DFT results

r2SCAN meta-GGA predicts that zirconium boride (Zr7B3) (R-3m) has a crystallographic density D_x of 6.31 g cm⁻³, an energy relative to competing phases of 30 meV atom⁻¹, an E_coh of 6.29 eV per atom and a total density of states (TDOS) at E_F of 0.50 per eV per atom.

r2SCAN meta-GGA predicts that the (310) face of Li-Hf-Pt-Al compound LiHfPtAl (F-43m) has a surface energy γ of 1.40 J/m2.

the learned potential PET-MAD, at its own relaxed structure and not DFT's gives BaTeO3 (P4_1) a mean atomic volume of the MLFF-optimized structure of 18.73 Å3/atom, a MLIP formation energy (MLIP-relaxed structures) of -2.038 eV per atom and an energy relative to competing phases from a machine-learning potential at its own optimized geometries of 50 meV atom⁻¹. Measurements on BaTeO3 (P21/m) find a volume of 18.76 Å³/atom (diffraction).

r2SCAN+rVV10 gives lanthanum gallium phosphide (LaGa2P3) (Pc) a crystallographic density D_x of 4.56 g cm⁻³, an energy relative to competing phases of 63 meV atom⁻¹, an E_coh of 4.37 eV per atom and a total density of states (TDOS) at E_F of 0.03 per eV per atom.

r2SCAN meta-GGA gives AuBO2 (P1) a net magnetization of 0.00 μB per atom.

r2SCAN+DMFT at 600 K with a fixed double counting, paramagnetic predicts that the V-Cr-Al compound VCrAl (P3m1) (double counting: fixed, bands: r2scan, kelvin: 600) has a DMFT spectral gap in the paramagnetic state of 0.0 eV, a local magnetic moment at long times in dynamical mean-field theory of 2.01 μ_B and an instantaneous on-site magnetic moment m_inst (DMFT) of 2.75 μ_B.

r2SCAN meta-GGA predicts that strontium yttrium silicide (Sr3Y2Si3) (P4/mbm) has a calculated bandgap of 0.00 eV.

r2SCAN meta-GGA predicts that Na2BaSiO4 (Pnma) has a net magnetization of 0.00 μB per atom.

r2SCAN+rVV10 predicts that FrDy2AlO5 (P21/c) has an atomic volume of 17.2 Å3/atom.

r2SCAN meta-GGA predicts that La5Al12 (Immm) has a net magnetization of 0.00 μB per atom.

r2SCAN with spin-orbit coupling in second variation predicts that the Fe-Ir-Ga compound FeIrGa (Imm2) has a r2SCAN orbital moment on the atom with the largest magnetic moment of 0.053 μ_B.

r2SCAN+rVV10 gives WP2Se7 (C2) an atomic volume of 27.4 Å3/atom.

PET-MAD, harmonic, on a structure that the potential relaxed and DFT didn't predicts that the Pd-Cu-Bi compound PdCu2Bi (Pmmn) has a frequency of the softest zone-centre optic mode with a machine-learning interatomic potential (negative when imaginary) of 51 1/cm, a highest Γ-point phonon frequency without LO-TO splitting (machine-learning potential) of 208 1/cm, a lowest phonon frequency at cell-doubling wavevectors from a machine-learning potential (negative if imaginary) of -14 1/cm, a largest imaginary phonon frequency from a machine-learning potential (given as negative, 0 if none) of -14 1/cm and a MLIP maximum phonon frequency of 211 1/cm.

r2SCAN meta-GGA predicts that La3Si3Sb (C2/m) has a crystallographic density D_x of 5.36 g cm⁻³, an energy relative to competing phases of 119 meV atom⁻¹, an E_coh of 4.92 eV per atom and a total density of states (TDOS) at E_F of 0.43 per eV per atom.

r2SCAN+U gives MgCd2FeSn2O8 (C2) a calculated bandgap of 0.23 eV.

r2SCAN meta-GGA gives TaSiO4 (C2) a crystallographic density D_x of 5.52 g cm⁻³, an energy relative to competing phases of 104 meV atom⁻¹, an E_coh of 6.86 eV per atom and a total density of states (TDOS) at E_F of 0.11 per eV per atom.